MgVGe (P4/nmm, No. 129) / SevenNet-l3i5 (machine-learned potential) (remark: without LO-TO splitting) / highest zone-center phonon: 280 cm-1
CuO₂ (Immm, No. 71) / r2SCAN / volume: 9.9 Å³/atom [experiment: CuO2 (Fmmm): volume = 18.93 Å³/atom (diffraction)]